Simulation summary

At the r2SCAN level, calcium iridate (space group C2/m) shows a volume of 12.5 Å^3/atom. Measurements on CaIrO3 (Cmcm) find a volume of 11.30 Å³/atom (100 K, diffraction).

At the HSEsol level, LiO8Pa3 (space group Pm-3m) shows a volume of 12.1 Å^3/atom.

At the r²SCAN+U+rVV10 level, Cr3Ge2O7Cl3 (space group R3m) shows a G-modulus of 35 GPa and a modulus of elasticity in tension of 83 GPa.

At the r²SCAN+D4 level, Bi2OS2 (space group P4/nmm) shows a G-modulus of 30 GPa and a modulus of elasticity in tension of 79 GPa.

According to r2SCAN, Ag6Al2Fe (space group I4/mmm) has an E_form of -0.08 eV per atom.

At the r2SCAN level, a (111)-oriented surface of L12 Rh3Zr shows a surface energy σ of 2.26 J m⁻².

At the r2SCAN level, C3VW2 (space group P63/mmc) shows a ρ of 12.71 g/cm3, an energy above the convex hull of competing phases of 75 meV atom⁻¹, a cohesive energy Ec of 7.49 eV per atom and a N(EF) of 0.30 per eV per atom.

According to r2SCAN, Cu6O8Pt (space group Immm) has a magnetic moment of 0.00 μB per atom.